{"compound": "Sr5Sn2", "system": "slab cut parallel to the (001) plane, about 8 Å thick", "method": "WC", "calculated band gap [eV]": 0.00}
{"compound": "Si2S", "space_group": "P21/m", "method": "hybrid DFT (HSE06)", "calculated band gap [eV]": 0.70}
{"compound": "(1 1 1) UIr3 surface", "space_group": "#221", "system": "9.2 Å film", "method": "hybrid DFT (HSE06)", "calculated band gap [eV]": 0.00, "measured": "bulk UIr3 (AuCu3 type, Pm-3m): band gap 0 eV (a metal, no gap)"}
{"compound": "AuAg3", "space_group": "Cmcm", "method": "TM", "calculated band gap [eV]": 0.00}
{"compound": "(1 1 0) Ti4Ga5Sn surface", "space_group": "#83", "system": "17.9 Å film", "method": "HSEsol", "calculated band gap [eV]": 0.00}
{"compound": "Cu7Al", "space_group": "#166", "method": "SOGGA", "calculated band gap [eV]": 0.00}
{"compound": "(1 0 1) SrRhGa surface", "space_group": "#129", "system": "11.2 Å film", "method": "DFT (r2SCAN)", "calculated band gap [eV]": 0.00}
{"compound": "(1 1 0) PtHg surface", "space_group": "#123", "system": "4.2 Å film", "method": "hybrid DFT (HSE06)", "calculated band gap [eV]": 0.00}
{"compound": "Cd3O2Cl2", "space_group": "P21/c", "method": "hybrid DFT (HSE06)", "calculated band gap [eV]": 2.64}
{"compound": "(1 0 1) Sc2HfIn3 surface", "space_group": "#123", "system": "12.2 Å film", "method": "DFT (PBEsol)", "calculated band gap [eV]": 0.00}
{"compound": "(1 0 0) BeZn4Se3Te2 surface", "space_group": "#44", "system": "4.0 Å film", "method": "MS-PBEl", "calculated band gap [eV]": 2.35}
{"compound": "SiTe", "space_group": "#166", "method": "r2SCAN+rVV10", "calculated band gap [eV]": 0.00, "measured": "SiTe (amorphous): optical gap 1.24 eV (mobility edge to mobility edge transition, pump-probe reflectivity)"}
{"compound": "LaSc2Ga2", "space_group": "I4/mmm", "system": "(100) surface, 6.6 Å film", "method": "DFT-LDA", "calculated band gap [eV]": 0.00}
{"compound": "(1 0 0) ZrAg2 surface", "space_group": "#139", "system": "3.5 Å film", "method": "DFT (r2SCAN)", "calculated band gap [eV]": 0.00}
{"compound": "MgLaYAl", "system": "(110) film, about 8 Å thick", "method": "PBEsol+SOC", "calculated band gap [eV]": 0.00}
{"compound": "MoIr8", "system": "slab cut parallel to the (100) plane, about 8 Å thick ({110} on the underlying cubic axes)", "method": "hybrid DFT (HSE06)", "calculated band gap [eV]": 0.00}
{"compound": "(1 0 0) Nb3W3Mo2 surface", "space_group": "#71", "system": "9.0 Å film", "method": "hybrid DFT (HSE06)", "calculated band gap [eV]": 0.00}
{"compound": "(1 1 0) Sc4ZrAg surface", "space_group": "#123", "system": "9.0 Å film", "method": "DFT-LDA", "calculated band gap [eV]": 0.00}
{"compound": "(0 0 1) Mg4In4Sn surface", "space_group": "#139", "system": "4.4 Å film", "method": "HSEsol", "calculated band gap [eV]": 0.00}
{"compound": "(1 0 1) Ca5Zn4Ga surface", "space_group": "#123", "system": "10.6 Å film", "method": "N12", "calculated band gap [eV]": 0.00}
{"compound": "AgCd2GaSe4", "space_group": "#8", "method": "hybrid DFT (HSE06)", "calculated band gap [eV]": 0.65, "measured": "AgCd2GaSe4 (phase not stated): band gap 1.7 eV (293 K, approximate value)"}
{"compound": "TbTaO4", "space_group": "C2/c", "system": "(010) surface, 10.9 Å film", "method": "DFT (r2SCAN)", "remark": "doubtful: the cell isn't fully relaxed", "calculated band gap [eV]": 0.40, "measured": "bulk TbTaO4 (C2/c): band gap 4.0 eV (optical transmittance)"}
{"compound": "(11-20) AuCu3Sn2Bi2 surface", "space_group": "#156", "system": "8.6 Å film", "method": "hybrid DFT (HSE06)", "calculated band gap [eV]": 0.00}
{"compound": "Cd2SiF8", "space_group": "#12", "method": "DFT (r2SCAN)", "calculated band gap [eV]": 4.66}
{"compound": "(11-20) Mg2Zn3S4Te surface", "space_group": "#160", "system": "7.9 Å film", "method": "hybrid DFT (HSE06)", "calculated band gap [eV]": 3.04}
{"compound": "(1 1 0) Ba2Ti3Se8 surface", "space_group": "#12", "system": "19.8 Å film", "method": "sX-LDA", "calculated band gap [eV]": 1.38}
{"compound": "ScAuSi", "space_group": "P-6m2", "system": "(11-20) surface, 4.2 Å film", "method": "hybrid DFT (HSE06)", "calculated band gap [eV]": 0.00}
{"compound": "BaPdSn3", "system": "slab cut parallel to the (100) plane, about 10 Å thick, with Au for the outermost Pd", "method": "hybrid DFT (HSE06)", "calculated band gap [eV]": 0.00}
{"compound": "WSTe", "space_group": "#44", "system": "free-standing 2D crystal, 2 layers", "method": "rVV10", "calculated band gap [eV]": 0.97}
{"compound": "(1 0 0) Rb2MgCl2Br2 surface", "space_group": "#139", "system": "5.0 Å film", "method": "DFT (PBEsol)", "calculated band gap [eV]": 4.17}
{"compound": "(1 0 0) InPS2Se2 surface", "space_group": "#5", "system": "11.8 Å film", "method": "DFT (PBEsol)", "calculated band gap [eV]": 1.53}
{"compound": "Ta4Nb4Mo", "system": "(110) film, about 14 Å thick (on the ordered crystal's own axes)", "method": "DFT (r2SCAN)", "calculated band gap [eV]": 0.00}